First-principles data

Within CHGNet 0.3.0+D3(BJ) (machine-learned potential), NbN in I41md (+2.4% biaxial strain in the (001) plane) is found to have a mean atomic volume of 11 Å³ per atom. Experiment gives unstrained NbN (Fm-3m) a volume of 10.50 Å³/atom (diffraction).
CdY2ScN in P4/mmm was studied in PET-OMAD-S (machine-learned potential), where its mean atomic volume equals 20 Å³ per atom.